Calculated properties

With GGA-PBE, we obtain for Heusler AuAgZn2 a density of states N(E) averaged over approximately EF ± 0.2 eV of 0.245 states/eV per atom and a ⟨vF⟩ of 14.12 10⁵ m/s.
With PBE+U, we obtain for iron tetrapolyvanadate [Fmmm, no. 69] a V/N of 12.5 A^3/atom. Experimentally, Fe2V4O13 (P21/c) has a volume of 14.63 Å³/atom (153 K, diffraction).
Calculations on PbSiGe2 [P3m1, no. 156] (-3% biaxial strain in the (11-20) plane) with GGA-PBEsol yield a V/N of 25.1 A^3/atom.
With GGA-PBEsol, we obtain for Na2ReCl6 [Fm-3m] a hole effective mass (harmonic mean over directions) of 1.489 mₑ and a largest local spin magnetic moment μ_spin of 2.288 μB.
With GW (G₀W₀@PBE), we obtain for HfPtSi [F-43m, no. 216] (+1% biaxial strain in the (110) plane) a calculated minimum direct band gap of 2.257 eV.
Calculations on Cd2PI [P3m1] with DFT-LDA yield a V/N of 30.2 A^3/atom.
Calculations on Pd6GeSi2 [P-62m] (+1% uniaxial strain along [11-20]) with r²SCAN yield a density of states N(E) averaged over approximately EF ± 0.2 eV of 0.223 states/eV per atom, an E_strained − E_unstrained of 0.294 meV atom⁻¹ and a stress along the uniaxial loading direction (positive for tension) of 0.655 GPa.
Calculations on AuInSe2 [P3m1, no. 156] with r²SCAN yield a density of states N(E) averaged over approximately EF ± 0.2 eV of 0.178 states/eV per atom and a ⟨vF⟩ of 3.349 10⁵ m/s.
Calculations on a sheet of Ga6Te3Se2S (+3% biaxial strain in its plane) with GGA-PBE (remark: doubtful) yield an EA of 4.42 eV.
Calculations on Sn3GeSi2N8 [Pm, no. 6] (-2.4% biaxial strain in the (001) plane) with GGA-PBEsol yield a maximum first-shell bond length around tin of 2.105 Å and an out-of-plane strain normal to (001) of 1.754 %.
With DFT-LDA, we obtain for Ni3Al4 [C2/m, no. 12] (+1% uniaxial strain along [010], other dimensions held) a density of states N(E) averaged over approximately EF ± 0.2 eV of 0.487 states/eV per atom, an E_strained − E_unstrained of 0.708 meV atom⁻¹ and a stress along the uniaxial loading direction (positive for tension) of 1.775 GPa.
With PBE0, we obtain for Sn3SeTe2 [P-3m1, no. 164] (at 4 GPa) (remark: doubtful: the step to a band edge, which was taken from another method's bands, may not hold here) a calculated bandgap energy of 0.39 eV.